DFT results

crystal; symmetry; experimental value; theory; computed smallest direct gap [eV]
SSeW; #156; SSeW (alloy, P63/mmc): optical gap 1.77 eV (1 layer, micro-photoluminescence peak); HSE06+D3(BJ); 1.658